DFT results

* orthorhombic IrAgCu2Al4 (#35): WC (remark: doubtful: it includes the strain energy of another functional's geometry) formation energy from the elements -0.32 eV atom⁻¹
* CaSnO3 (Cmcm): HSE06 theoretical electronic band gap 4.33 eV [observed: CaSnO3 (orthorhombic perovskite): band gap = 4.4 eV]
* tetragonal LiAgAl2Te4 (#82): PBEsol θD from elastic constants 190.8 K
* cubic cadmium fluoride: r2SCAN G_Hill 35.18 GPa, VRH-averaged elastic modulus E 95.72 GPa, single-crystal elastic constant C11 190.3 GPa, single-crystal elastic constant C12 76.50 GPa, single-crystal elastic constant C44 25.22 GPa, Γ-point frequency of the computational cell's topmost phonon branch 407.4 cm^-1 [observed: shear modulus = 33 GPa, C11 = 182.7 GPa, C12 = 67 GPa (cubic), C44 = 21.8 GPa]
* hexagonal MgPdGa (#187): HSE06 (remark: without LO-TO splitting) highest phonon wavenumber at q = 0 (without LO–TO splitting) 238 cm^-1
* tetragonal KNaS (#129): r2SCAN formation energy from the elements -1.25 eV atom⁻¹
* spinel cadmium indate: PBEsol+D3(BJ) theoretical electronic band gap 1.01 eV
* triclinic MgCdZnS3 (#1): r2SCAN formation energy from the elements -1.15 eV atom⁻¹
* tetragonal LiCo2GaO4 (#121): PBEsol (remark: not the ground state; without LO-TO splitting) highest phonon wavenumber at q = 0 (without LO–TO splitting) 605 cm^-1
* tetragonal Mg2PtZn (#123): HSE06 density of states N(E) averaged over approximately EF ± 0.2 eV 0.267 states/eV per atom, G_Hill 34.17 GPa, VRH-averaged elastic modulus E 90.98 GPa, ν (Hill average) 0.331, longitudinal sound velocity vl (polycrystalline) 4.155 km s⁻¹, transverse elastic wave velocity in the polycrystal 2.087 km s⁻¹
* cubic HfNbMo2 (#225): PBEsol density of states N(E) averaged over approximately EF ± 0.2 eV 1.100 states/eV per atom, average Fermi velocity 5.470 10⁵ m/s, G_Hill 49.94 GPa, VRH-averaged elastic modulus E 138.3 GPa, single-crystal elastic constant C11 301.4 GPa, single-crystal elastic constant C12 150.3 GPa
* MnGe4SSe4 (R3m): PET-OMat-S (machine-learned potential) (remark: not the ground state) mean atomic volume 22.6 Å³ per atom
* Cd4PbS5 (I4/mmm): r2SCAN formation energy from the elements -0.70 eV atom⁻¹
* rhombohedral Ca2AsPS6 (#146), -1% biaxial strain in the (0001) plane: HSE06+D3 lattice parameter a 6.501 Å, c 20.23 Å, calculated density 2.546 g/cm³, average nearest-neighbor distance 2.233 Å, min. Ca–1NN distance 2.812 Å, longest Ca–X distance (X = first-shell neighbor) 2.900 Å
* rhombohedral PbB2ZrS6 (#148): PBEsol average electron effective mass 0.40 mₑ
* tetragonal Ni2CuZn5 (#139): HSE06 mean atomic volume 12.7 Å³ per atom
* tetragonal Nb2As (#139): LDA theoretical electronic band gap 0.00 eV
* cubic LaScGa2 (#225): LDA theoretical electronic band gap 0.00 eV
* In3AlAs4 (Pmm2): PBEsol mean atomic volume 26.7 Å³ per atom
* orthorhombic B2PAs (#26), +2.4% biaxial strain in the (001) plane: GFN1-xTB (tight binding) (remark: without LO-TO splitting) highest phonon wavenumber at q = 0 (without LO–TO splitting) 727 cm^-1
* L11 PtCu (R-3m), +4.5% biaxial strain in the (11-20) plane: HSE06 density of states N(E) averaged over approximately EF ± 0.2 eV 0.323 states/eV per atom, average Fermi velocity 10.28 10⁵ m/s, elastic strain energy 60.10 meV/atom, direction-averaged in-plane stress σip (positive for tension) 14.44 GPa
* monoclinic ordered SrBr0.25Cl1.75 (#6): PBEsol average electron effective mass 0.39 mₑ
* tetragonal Ba3In2O6 (#139), +1% uniaxial strain along [110]: PBEsol theoretical electronic band gap 0.95 eV [observed: unstrained Ba3In2O6 (tetragonal, I4/mmm): band gap = 2.8 eV (powder)]
* AgNi2Ga (P4/mmm): LDA mean atomic volume 12.2 Å³ per atom
* orthorhombic Ba2Au2Sn (#71): AM05 (remark: doubtful: it includes the strain energy of another functional's geometry) formation energy from the elements -0.68 eV atom⁻¹
* tetragonal CaTl2SnSe4 (#121): HSE06 formation energy from the elements -0.85 eV atom⁻¹
* trigonal BaCa2Bi2 (#164): r2SCAN bulk modulus B 29 GPa
* LuScZnIn (I4/mmm): r2SCAN formation energy from the elements -0.47 eV atom⁻¹
* trigonal GePb2Te3 (#164): PET-OMAD-S (machine-learned potential) (remark: without LO-TO splitting) highest phonon wavenumber at q = 0 (without LO–TO splitting) 138 cm^-1
* tetragonal Ga6P2As3Sb (#115), +3% biaxial strain in the (001) plane: SevenNet-0 (machine-learned potential) mean atomic volume 24.2 Å³ per atom
* orthorhombic ordered Mg0.4Cd0.6S0.8Se0.2 (#44), +0.75% biaxial strain in the (001) plane: PBEsol static relative permittivity 8.6
* cubic ordered Mg0.25Hg0.75Te (#215): LDA formation energy from the elements -0.28 eV atom⁻¹